Calculated properties

beta-Sn (I41/amd), (110) surface, 6.3 Å film
functional: PBEsol
WF: 4.13 eV
measured: Sn (I41/amd): work function 4.38 eV (average of many determinations)

Zr2CN(11-20) (#166), 6.5 Å film
functional: PBEsol
WF: 3.30 eV

BiSb3Se4Te2, neutral missing Sb atom (v_Sb) (site 3 of 3) in a sheet, 20-atom cell
functional: HSE06
remark: doubtful
WF: 5.85 eV

Al2Cu(001) (#10), 19.6 Å film
functional: PBEsol
WF: 4.31 eV

NbMoAs4 (C2/m), (100) surface, 16.8 Å film
functional: r2SCAN+rVV10
WF: 4.84 eV

body-centered cubic molybdenum(110), 6.6 Å film
functional: r2SCAN
WF: 4.71 eV
measured: work function 4.95 eV ((110) face)

fcc titanium(001), 6.2 Å film
functional: LDA
WF: 3.97 eV
measured: Ti (P63/mmc): work function 4.33 eV (clean surface in vacuum)

FePt, (110) film, about 11 Å thick ({100} on the underlying cubic axes), with Mn for the outermost Fe
functional: PBEsol
WF: 4.79 eV